First-principles data

Within PET-OMAD-S (machine-learned potential), NbC in P63/mmc (on the lattice of NbN) is found to have an elastic stiffness coefficient c44 of 128.7 GPa, a Hill-averaged Poisson ratio of 0.292, a longitudinal wave velocity of the polycrystalline aggregate of 8.323 km s⁻¹, a polycrystalline shear wave velocity of 4.512 km s⁻¹ and a Debye temperature (elastic) of 685.5 K. As measured, unstrained NbC (Fm-3m) has a Poisson's ratio of 0.22 (298 K) and a Debye temperature of 761 K (calorimetric, per gram-atom of alloy, low-temperature heat capacity).

Zn₂SnGeO₆ in R3, No. 146 (+0.75% biaxial strain parallel to (101̄0)) was studied in rigid-ion Morse (force field), where its energy difference ΔE with respect to the unstrained lattice equals 1.413 meV per atom and its mean in-plane stress σ∥ (positive = tensile) equals 2.920 GPa.

intermetallic Ni₂Sn in P6₃/mmc, No. 194 was studied in r2SCAN, where its unit cell dimension a equals 4.248 Å, its length of lattice vector c equals 5.228 Å, its density ρ equals 9.596 g/cm3 and its mean nearest-neighbor separation equals 2.506 Å.

the iron nickel platinum boride Fe₂NiPtB₄ in Pm, No. 6 ((001)-plane biaxial strain: -3%, cell clamped out of plane) was studied in PBEsol, where its mean nearest-neighbor separation equals 1.927 Å, its shortest B–neighbor distance in the first coordination shell equals 1.787 Å and its longest B–neighbour distance in the first coordination sphere equals 2.262 Å.

Within PBE+D3(BJ), ScSb3Se4Te2 in R3m is found to have a ΔHf of -0.51 eV/atom.

Within SevenNet-l3i5 (machine-learned potential), ZrMoN2 in R-3m is found to have an elastic stiffness coefficient c44 of 91.27 GPa.

Ag₂BiPO₆ in R3, No. 146 (uniaxial ε_[0001] = +2.4%, ε⊥ = 0) was studied in SevenNet-l3i5 (machine-learned potential), where its energy difference ΔE with respect to the unstrained lattice equals 1.765 meV per atom and its σ (uniaxial, tension positive) equals 1.738 GPa.

Mn2W2O7 in C2/m was studied in PBE+U, where its ΔHf equals -2.07 eV/atom.

Within PBE, ordered PdSi₀.₂₅Ge₀.₇₅ in I4mm, No. 107 is found to have a volume per atom of 15.7 Å^3/atom.

Within r2SCAN, ordered PbS₀.₂₅Se₀.₇₅ in P4/mmm, No. 123 (remark: without LO-TO splitting) is found to have an ω_max(Γ) of 174 cm-1.

Within PET-OMAD-S (machine-learned potential), Nb₃AsP₂ in C2, No. 5 is found to have a modulus of rigidity (Hill average) of 86.99 GPa, an isotropic Young's modulus in the Voigt–Reuss–Hill (VRH) scheme of 222.9 GPa, a Hill-averaged Poisson ratio of 0.281, a longitudinal wave velocity of the polycrystalline aggregate of 6.327 km s⁻¹, a polycrystalline shear wave velocity of 3.491 km s⁻¹ and a Debye temperature (elastic) of 458.6 K.

Within r2SCAN, the tantalum vanadium oxide Ta₃VO₁₀ in Pm, No. 6 (+0.8% biaxial strain parallel to (001)) is found to have a calculated direct band gap of 1.845 eV.

Within PBE, the lead cadmium telluride PbCdTe₂ in I4/mcm, No. 140 (at 1.5 GPa) is found to have a volume per atom of 29.5 Å^3/atom.

the copper chloride CuCl₂ in P3̄m1, No. 164 was studied in PBEsol+D3(BJ), where its ΔHf equals -0.53 eV/atom. Measurements on CuCl2 (C2/m) find a formation enthalpy of -220.1 kJ/mol (298 K).

Within PBEsol, B6O in R-3m (+0.8% uniaxial strain along [1-100]) (remark: doubtful) is found to have a mh* (harmonic average over directions) of 0.538 m0.

the europium rhodium silicide Eu₂RhSi₃ in P6/mmm, No. 191 was studied in PBE+U, where its magnetic moment equals 0.00 μB/atom.

CuScTe2 in R-3m was studied in PET-OMAD-S (machine-learned potential), where its modulus of rigidity (Hill average) equals 22.92 GPa, its isotropic Young's modulus in the Voigt–Reuss–Hill (VRH) scheme equals 61.57 GPa, its Hill-averaged Poisson ratio equals 0.343, its longitudinal wave velocity of the polycrystalline aggregate equals 3.840 km s⁻¹, its polycrystalline shear wave velocity equals 1.877 km s⁻¹ and its Debye temperature (elastic) equals 220.1 K.

the tin niobium sulfide SnNb₂S₆ in P3̄m1, No. 164 was studied in rev-vdW-DF2, where its average DOS within approximately ±0.2 eV of the Fermi level equals 0.494 states/eV per atom.

Within LDA, intermetallic MnWCoNi in Fmmm, No. 69 (-0.75% biaxial strain parallel to (001)) is found to have a longest W–neighbour distance in the first coordination sphere of 2.761 Å and an out-of-plane strain ε⊥ for the (001) orientation of 0.572 %.

Within optB88-vdW, WMoSe4 in P-6m2 is found to have a calculated direct band gap of 1.189 eV. Experiment gives WMoSe4 (alloy, P63/mmc) a smallest direct gap of 1.6 eV (80 K, reflectance).

Within SevenNet-0 (machine-learned potential), intermetallic AuAg₂In₃ in Amm2, No. 38 (-1% strain applied along the [100] axis) is found to have a volume per atom of 21.5 Å^3/atom.

Within PBEsol, intermetallic CoAgCuPd in P3m1, No. 156 (+0.8% biaxial strain parallel to (0001)) is found to have an average DOS within approximately ±0.4 eV of the Fermi level of 0.819 states/eV per atom, a degree of spin polarisation around EF of -58.66 %, a largest single-site spin moment (m_max) of 1.811 μB, an energy difference ΔE with respect to the unstrained lattice of 1.178 meV per atom and a mean in-plane stress σ∥ (positive = tensile) of 1.635 GPa.

Within PBE, the hafnium zirconium niobium nitride Hf₂Zr₂NbN₅ in Cm, No. 8 (remark: doubtful: it includes the strain energy of another functional's geometry) is found to have a ΔHf of -1.58 eV/atom.

Within PBEsol, the potassium lanthanum hafnium oxide KLaHf₂O₆ in Amm2, No. 38 is found to have a me* of 0.62 m0.